Simulation summary

Bi2 Ca1 Mg2 (#164), on the lattice of CaMg2Sb2 by r²SCAN → bulk modulus 49 GPa; vs expt.: unstrained Bi2 Ca1 Mg2 (P-3m1): bulk modulus 37 GPa (synchrotron XRD in a diamond anvil cell)
Hf1 O4 Sn1 (#115) by r²SCAN → calculated smallest direct gap 2.743 eV
Ba2 Bi1 Nb1 O6 (#123) by SCAN (remark: doubtful: it includes the strain energy of another functional's geometry) → energy of formation -2.57 eV/atom
Fe1 Ni1 Ru2 (#12) by GGA-PBEsol → volume 12.1 Å³/atom
N5 V1 W4 (#87), at 4.5 GPa by GGA-PBEsol (remark: doubtful) → density of states within about 0.2 eV of the Fermi level 0.537 states/eV per atom, largest spin moment on one atom 1.714 μB
lithium nitrate (#167) by GGA-PBEsol → density 2.423 g/cm³, mean distance to the nearest neighbour 1.435 Å, lattice constant a 4.689 Å, lattice constant c 14.89 Å, mean distance from the Li site to its 6 nearest neighbours 2.132 Å; vs expt.: density 2.38 g/cm³ (298 K), a = 4.692, c = 15.22 Å
Li4AuCuSb2 (R3m), +1% biaxial strain in the (0001) plane by PET-OMat-S (machine-learned potential) → volume 17.2 Å³/atom
TiWN (P3m1) by SevenNet-0 (machine-learned potential) (remark: without LO-TO splitting) → top optical phonon 619 cm-1
SbAlSe2Te (R3m) by LDA (remark: doubtful: it includes the strain energy of another functional's geometry) → energy of formation -0.38 eV/atom
Ge1 O4 Sn2 Zn1 (#8), -1.2% biaxial strain in the (100) plane by MACE-MPA-0 (machine-learned potential) → energy relative to the unstrained cell 2.102 meV/atom, mean in-plane stress, positive in tension -1.684 GPa
As2 K1 Mg2 Na1 (#99), +3% biaxial strain in the (100) plane, other dimensions held by GGA-PBE → mean electron mass 0.11 m_e
h-tungsten trioxide (#191) by r²SCAN → energy of formation -2.27 eV/atom; vs expt.: WO3 (yellow, P21/c): formation enthalpy -840 kJ/mol (298 K)
tetragonal lead titanate (#99) by mBJ → calculated band gap 2.57 eV
Cd1 Ga4 O8 Zn1 (#216), -2.4% biaxial strain in the (110) plane by GGA-PBEsol → energy relative to the unstrained cell 12.04 meV/atom, mean in-plane stress, positive in tension -7.093 GPa
zinc-blende gallium phosphide by CHGNet 0.3.0+D3(BJ) (machine-learned potential) (remark: without LO-TO splitting) → top optical phonon 242 cm-1; vs expt.: highest zone-centre phonon 365 cm⁻¹ (zincblende, quoted experimental phonon frequency)
Ba3 Sr1 Te4 (#221), +2% uniaxial strain along [110] by GGA-PBEsol → hole mass (harmonic mean over directions) 0.355 m_e, energy relative to the unstrained cell 1.840 meV/atom, uniaxial stress, positive in tension 0.731 GPa
Li2 Nb1 O6 Ta1 (#5), +2% uniaxial strain along [010], other dimensions held by GGA-PBEsol (remark: doubtful) → mean electron mass 2.30 m_e
Co2 Ir1 Rh1 (#166) by revTPSS → calculated band gap 0.00 eV
HfO2 (Pca21) by MACE-MPA-0 (machine-learned potential) → volume 11.2 Å³/atom; vs expt.: HfO2 (P21/c): volume 11.53 Å³/atom (diffraction)
Al2 Ba1 Hf1 O6 (#123) by GGA-PBE → density 7.234 g/cm³, mean distance to the nearest neighbour 2.011 Å, lattice constant a 3.771 Å, lattice constant c 7.519 Å, mean distance from the Al site to its 6 nearest neighbours 1.893 Å
Ag3 I4 Na1 (#215), +1.5% biaxial strain in the (001) plane, other dimensions held by HSE06@PBE → calculated smallest direct gap 2.866 eV
FeSi2 (P4/mmm), -0.75% uniaxial strain along [100] by PET-OMat-S (machine-learned potential) → lowest optical phonon at the zone centre (negative if imaginary) 213.0 cm⁻¹
Cd3 P1 Sb1 (#67) by PET-OMAD-S (machine-learned potential) → volume 25.7 Å³/atom
Ga2 N1 Sb1 (#8) by LDA → calculated band gap 0.00 eV